Crystal & Space group & Case & Method & Remark & Result & experiment \\
\hline
Mg$_6$SeTe$_5$ & #65 & biaxially strained by +1.6% in the (001) plane & MACE-MPA-0 (machine-learned potential) & - & atomic volume 26.4 Å³ per atom & - \\
Fe2Co3Pd3 & P4mm & - & LAK & - & density of states within about 0.2 eV of the Fermi energy 0.565 states/eV per atom; spin polarization P close to the Fermi level -51.01 %; largest atomic spin magnetic moment 3.355 μ_B & - \\
Bi2SSeTe & R3m & - & PBE+D3(BJ) & - & enthalpy of formation -0.33 eV/atom & - \\
A15 trichromium silicide & - & - & BLYP & - & enthalpy of formation -0.18 eV/atom & formation enthalpy = -138.1 kJ/mol, or -0.35776 eV/atom \\
SnTe (stannous telluride) & #63 & - & rev-vdW-DF2 & doubtful & density of states within about 0.2 eV of the Fermi energy 0.029 states/eV per atom & - \\
ordered W$_{0.5}$Mo$_{0.5}$S$_{1.25}$Se$_{0.75}$ & - & 2D sheet, in-plane uniaxial ε = +2.4%, ⊥ shortest lattice translation & HSE06@PBE & doubtful & CBM depth below vacuum 3.50 eV & - \\
ordered Hf$_{0.4}$Zr$_{0.6}$O$_2$ & #139 & biaxially strained by +2% in the (001) plane & r²SCAN & - & harmonic average of the effective mass of holes over crystal directions 0.693 m0 & - \\
NbKS$_3$ & #160 & - & GGA-PBE & - & atomic volume 24.1 Å³ per atom & - \\
LaCrGe3 & P63/mmc & - & revPBE & - & density of states within about 0.2 eV of the Fermi energy 0.340 states/eV per atom; spin polarization P close to the Fermi level -57.21 %; largest atomic spin magnetic moment 1.402 μ_B & ordered moment = 1.22 μB (for Cr, by neutron diffraction) \\
ordered HgS$_{0.5}$Te$_{0.5}$ & #115 & - & GGA-PBEsol & - & compression modulus 49 GPa & - \\
Al$_6$MoNb & #65 & - & r²SCAN & - & a 5.378 angstrom; b lattice parameter 8.444 angstrom; unit cell dimension c 5.381 angstrom; calculated density 4.767 g/cm^3; avg. NN distance r$_{NN}$ 2.685 angstrom & - \\
Zr3GeO8 & Pmm2 & - & r²SCAN & - & computed direct band gap 2.638 eV & - \\